Simulation summary

Se1 Te1 Zr1 [P3m1, trigonal]; PET-MAD-S 1.6 (machine-learned potential) (remark: doubtful: it includes the strain energy of another functional's geometry); formation enthalpy -1.30 eV atom⁻¹
Pb3GeSSeTe2 [Pmm2]; SevenNet-l3i5 (machine-learned potential); average volume per atom 30.3 A^3/atom
Ca1 Ga1 N1 [P4/nmm, tetragonal], C_N, on 1 of 8 sublattice sites; DFT (PBEsol) (remark: doubtful: the k-mesh, or the interpolation on it, may be too coarse); density of electronic states g(E) within roughly 0.4 eV on either side of the Fermi level 0.209 states/eV per atom
C1 Ge10 Si1 Sn4 [Pm, monoclinic]; AM05; average volume per atom 24.3 A^3/atom
Re1 Si1 Ti1 [P-62m, hexagonal], (10-10)-oriented surface, 7.9 Å thick film; DFT (PBE); calculated energy band gap 0.00 eV
Au1 S2 Sb1 [P4mm, tetragonal], nanosheet, 1 layer thick; PBE+D3(BJ); mean nearest-neighbor separation 2.496 Å; vertical distance between the top and bottom atoms 1.359 Å; lattice parameter a 4.850 Å
O4 Sn1 V1 [Cmmm, orthorhombic], (100)-oriented surface, 6.5 Å thick film; DFT (PBEsol); E_vac − E_CBM 6.15 eV
half-Heusler ScNiSb; r2SCAN+rVV10; calculated largest gap near EF 0.348 eV; calculated energy gap between occupied and unoccupied states 0.348 eV [lab value: band gap 0.38 eV (Arrhenius fit of resistivity)]
Na6ZnSn2 [C2/m], (010) surface, 8.1 Å film; DFT (LDA); work function Φ 3.33 eV
B4 Co2 Mo1 [Immm, orthorhombic]; DFT (PBE); density of electronic states g(E) within roughly 0.2 eV on either side of the Fermi level 0.277 states/eV per atom
ordered Ga₀.₅AlIn₀.₅O₃ [R3, rhombohedral]; DFT (LDA); directional harmonic mean hole mass ⟨1/mh*⟩⁻¹ 1.760 m_0
ordered HgTe₀.₅Se₀.₅ [P-4m2, tetragonal]; DFT (PBEsol); max. Γ phonon freq. (computed cell) 160.2 cm⁻¹; enthalpy of mixing ΔH_mix from the F-43m end members HgTe and HgSe 10.46 meV/atom
ordered GeS₀.₅Te₀.₅ [Cm, monoclinic], (010)-oriented surface, 8.0 Å thick film; DFT (LDA); surface formation energy 0.41 J/m2
Cd1 Mg3 O6 Zn2 [P1, triclinic], neutral Vac_O (site 1 of 6), 24 atoms per supercell, pure elements as reference; DFT (PBEsol); formation enthalpy 4.93 eV
Al1 O4 Sc1 Zn1 [R3m, rhombohedral], neutral Vac_Al, supercell size: 28 atoms; DFT (PBEsol); total magnetization of the cell 3 μB; largest local spin magnetic moment μ_spin 0.311 μB
Cr1 Mo2 N4 W1 [P-3m1, trigonal]; DFT (PBEsol); density of electronic states g(E) within roughly 0.4 eV on either side of the Fermi level 0.475 states/eV per atom
cubic Laves phase LaIr₂, Cu_Ir, with 25% copper; DFT (PBEsol); density of electronic states g(E) within roughly 0.4 eV on either side of the Fermi level 0.701 states/eV per atom
GaAl3Sb3As [Amm2]; DFT (r2SCAN); density ρ 4.416 g/cm3; mean nearest-neighbor separation 2.576 Å; lattice parameter a 4.287 Å; length of lattice vector b 8.565 Å; c-axis lattice parameter 12.10 Å; average distance between As and its 4 nearest neighbours 2.539 Å
C1 N5 Ti6 [C2/m, monoclinic]; SevenNet-0 (machine-learned potential) (remark: without LO-TO splitting); highest Γ-point phonon frequency 592 cm⁻¹
Ge1 Si1 W1 [I4mm, tetragonal], neutral Hᵢ, supercell size: 27 atoms; DFT (LDA); density of electronic states g(E) within roughly 0.4 eV on either side of the Fermi level 0.192 states/eV per atom
Al1 B1 N1 P1 [P3m1, trigonal], (11-20)-oriented surface, 11.1 Å thick film; DFT (PBE); E_vac − E_CBM 3.47 eV
La2 O1 S1 Te1 [I-4m2, tetragonal]; SevenNet-0 (machine-learned potential); average volume per atom 26.3 A^3/atom
O4 Si1 Ti1 [F-43m, cubic], Al_Si, on 1 of 4 sublattice sites; DFT (PBEsol); total magnetization of the cell 0.980 μB; largest local spin magnetic moment μ_spin 0.083 μB
tetradymite-type Bi₂Se₂Te, nanosheet, 1 layer thick; DFT (LDA) (remark: doubtful: it includes the strain energy of another functional's geometry); formation enthalpy -0.22 eV atom⁻¹
2H-MoTe₂, nanosheet, 1 layer thick; rev-vdW-DF2; E_vac − E_CBM 3.96 eV [lab value: MoTe2 (P63/mmc): electron affinity 4.14 eV (film, 5.6 nm, UPS valence edge combined with the Tauc gap)]
rocksalt SrSe [Fm-3m, cubic], (110)-oriented surface, 8.8 Å thick film; LAK; calculated energy band gap 2.39 eV [lab value: bulk SrSe (NaCl type, Fm-3m): band gap 3.81 eV (single crystal, 2 K, indirect, X conduction band to Γ valence band)]
Ta3 Zr2 [R-3m, rhombohedral]; DFT (PBEsol); density of electronic states g(E) within roughly 0.2 eV on either side of the Fermi level 1.639 states/eV per atom
Co3 Ni1 Pd4 [R-3m, rhombohedral]; EAM (force field); K0 182 GPa
O4 V1 Y1 [I4₁/amd, tetragonal], neutral Va_Y, supercell size: 36 atoms; DFT (PBEsol); total magnetization of the cell 3 μB; largest local spin magnetic moment μ_spin 0.277 μB
HfTa [R-3m], (11-20) surface, 7.6 Å film; DFT (PBEsol); calculated energy band gap 0.00 eV
rutile MgF2 [P42/mnm], (110) surface, 13.1 Å film; HSE06@PBE; ionisation energy 10.77 eV
InAlO3 [R-3c]; DFT (PBEsol); K0 197 GPa